Simulation summary

When Ba2SrO3 (Cmcm) is calculated with DFT (PBEsol) (remark: doubtful), the directionally averaged hole effective mass (harmonic mean) is 1.153 m₀.

When V₆Mo₃MnCr₂ (Cmmm) (under uniaxial strain of +2.4% in the [010] direction, other dimensions fixed) is calculated with HSE12s+SOC, the calculated band gap E_g is 0.0 eV.

We ran r2SCAN meta-GGA on LaYZnGa (Imm2) and found that its average volume per atom is 25 Å^3/atom.

When rhombohedral arsenic telluride (uniaxial strain ∥ [0001]: -1.5%) is calculated with HISS, the calculated band gap E_g is 0.5 eV. Experiment gives unstrained As2Te3 (amorphous) an optical gap of 0.82 eV (298 K, Tauc extrapolation, quadratic law, optical absorption).

We ran r2SCAN meta-GGA on CaNiAlSi₂ (I-4m2) (keeping the CaPdAlSi₂ lattice) (remark: without LO-TO splitting) and found that its highest-frequency Γ mode without LO–TO splitting is 392 cm⁻¹.

We ran DFT-LDA on Te₄Sb₃AsCl₄ (Cm) ((001)-plane biaxial strain: -1%) and found that its calculated minimum direct band gap is 0.737 eV.

When Rh₂Zr₃Cd (Fmmm) is calculated with DFT (PBEsol), the softest optical mode frequency at q = 0 (negative if unstable) is -81.52 cm⁻¹.

We ran HSE06+BSE on MgHF (I2₁2₁2₁) and found that its binding energy of the lowest Q = 0 exciton is 2.389 eV, its energy of the first bright exciton is 3.886 eV and its RI at 589 nm (incl. excitons) is 1.488.

When TaNb₂W₃ (P4/mmm) is calculated with SG4, the DOS near E_F (about ±0.4 eV) is 0.714 states/eV per atom.

When WPtCu (P4/nmm) ((110)-plane biaxial strain: -2%) is calculated with r2SCAN meta-GGA, the out-of-plane strain ε_⊥ for the (110) orientation is 2.494 %.

When NaCaAt₃ (P6₃/mmc) (at 2 GPa) is calculated with DFT (PBEsol), the calculated band gap E_g is 1.4 eV.

When LaAuGe₂ (R-3m) is calculated with HSE06 hybrid DFT, the average volume per atom is 22 Å^3/atom.

When Cd3Zn2Se2Te3 (Imm2) is calculated with r2SCAN+D3(BJ)-ATM+SOC, the directionally averaged hole effective mass (harmonic mean) is 0.190 m₀.

We ran HISS on TiNbC (Cm) and found that its calculated band gap E_g is 0.0 eV.

When Ti2SSe3 (Pm) (+3% uniaxial strain along [100]) is calculated with LDA (VWN), the DOS near E_F (about ±0.2 eV) is 0.278 states/eV per atom.

When barium hexafluoroiridate(IV) (R-3m) ((11-20)-plane biaxial strain: -1.5%) is calculated with DFT (PBEsol), the average volume per atom is 14 Å^3/atom. Experiment gives unstrained BaIrF6 (R-3) a volume of 14.38 Å³/atom (293 K, diffraction).